Computed values

hexagonal LiCl (lithium chloride) (space group No. 186), ε_[0001] = +0.8%, uniaxial by GW (G0W0@LDA) -> theoretical bandgap energy 8.83 eV [measured: unstrained LiCl (Fm-3m): band gap 9.4 eV]
Sn4GeSiO8 (space group P3m1) by HSE06@PBE -> theoretical bandgap energy 2.15 eV
corundum-type diindium trisulfide by HSE06 -> theoretical bandgap energy 1.25 eV [measured: In2S3 (β, I41/amd): band gap 2.1 eV (indirect)]
monoclinic SnCl$_{4}$ (tetrachlorostannane) (space group No. 13) by rev-vdW-DF2 -> theoretical bandgap energy 2.20 eV
Cd5MgS5Se (space group P3m1), at 0.5 GPa by PBEsol0 -> theoretical bandgap energy 2.45 eV
Cu4In3GaO8 (space group C2/m) by HSE06 -> theoretical bandgap energy 1.76 eV
tetragonal LuSi$_{2}$TaO$_{8}$ (space group No. 82), under biaxial strain of -1.2% in the (001) plane by HSE06@PBE -> theoretical bandgap energy 5.46 eV
trigonal V$_{2}$SSe$_{2}$Te (space group No. 156) by r2SCAN -> theoretical bandgap energy 0.00 eV
cubic NaLi$_{2}$Sb (space group No. 225) by HSEsol -> theoretical bandgap energy 1.27 eV
HfZr3O8 (space group I-42m) by PBE -> theoretical bandgap energy 4.17 eV
trigonal Hg$_{2}$SSe (space group No. 156), +2.4% (0001) biaxial strain, out-of-plane dimension fixed by LDA -> theoretical bandgap energy 0.00 eV
cubic Al$_{4}$SbAs$_{3}$ (space group No. 215) by HSEsol -> theoretical bandgap energy 1.32 eV
hexagonal PbZnS$_{2}$ (space group No. 187) by HSE06 -> theoretical bandgap energy 0.76 eV
WMoO6 (space group P4/nmm), +3% biaxial strain in the (001) plane, other dimensions held by PBEsol (remark: doubtful: the gap is so narrow that the bands may be crossed or inverted) -> theoretical bandgap energy 0.10 eV
SnPtSe4, sheet, -1.2% uniaxial strain in its plane, at right angles to a shortest lattice vector by PBE0@PBE -> theoretical bandgap energy 2.21 eV
monoclinic SnGeSi$_{4}$N$_{8}$ (space group No. 6), under biaxial strain of -2% in the (001) plane by GFN1-xTB (tight binding) -> theoretical bandgap energy 1.85 eV
orthorhombic Sc$_{3}$Ta$_{3}$Al$_{2}$N$_{2}$ (space group No. 38), ε_[100] = +3%, uniaxial by PBE -> theoretical bandgap energy 0.00 eV
rhombohedral CdHgSSe (space group No. 160), ε_[0001] = -1.5%, uniaxial by r2SCAN -> theoretical bandgap energy 0.18 eV
CuFeSe2 (space group R-3m), started as C2/m by r2SCAN -> theoretical bandgap energy 0.00 eV
layered lithium cobalt dioxide (space group No. 166), ε_[0001] = +1.5%, uniaxial by GW (G0W0@PBE) -> theoretical bandgap energy 1.89 eV
cubic Be$_{2}$Ta (space group No. 227), under 9 GPa by rSCAN -> theoretical bandgap energy 0.00 eV
WS$_{2}$ (tungsten(IV) sulfide), sheet by GFN1-xTB (tight binding) -> theoretical bandgap energy 2.16 eV
rutile-type nickelous fluoride by PBE -> theoretical bandgap energy 1.35 eV [measured: band gap 9.0 eV]
trigonal InGa$_{3}$TeSe$_{3}$ (space group No. 156), uniaxial strain ∥ [11-20]: +3%, transverse dimensions constant by B3LYP (remark: doubtful: the step to a band edge, which was taken from another method's bands, may not hold here) -> theoretical bandgap energy 0.55 eV
rhombohedral NaYAsBr (space group No. 160), under 4 GPa by GW (G0W0@PBE) -> theoretical bandgap energy 2.58 eV
rhombohedral Mg$_{3}$Zn$_{2}$O$_{5}$ (space group No. 166), under biaxial strain of -1.5% in the (0001) plane by LDA -> theoretical bandgap energy 2.13 eV
monoclinic MgZnSe$_{2}$ (space group No. 8), ε_[001] = -1.2%, uniaxial by HSE06@PBE -> theoretical bandgap energy 2.81 eV
tetragonal LaIrGe$_{3}$ (space group No. 107), under 2 GPa by LDA -> theoretical bandgap energy 0.00 eV [measured: LaIrGe3 (I4mm) at ambient pressure: band gap 0 eV (a metal, no gap)]
rhombohedral YAlO$_{3}$ (yttrium monoaluminate) (space group No. 161), cell parameters taken from ScAlO$_{3}$ by PBEsol -> theoretical bandgap energy 5.00 eV
orthorhombic GaSBr (space group No. 59), ε_[010] = -1.2%, uniaxial by HSE06@PBE -> theoretical bandgap energy 2.21 eV
Cu2PI (space group P-6m2), at 6 GPa by LDA -> theoretical bandgap energy 0.00 eV
Th2ZnN3 (space group Immm) by HSE06 -> theoretical bandgap energy 0.00 eV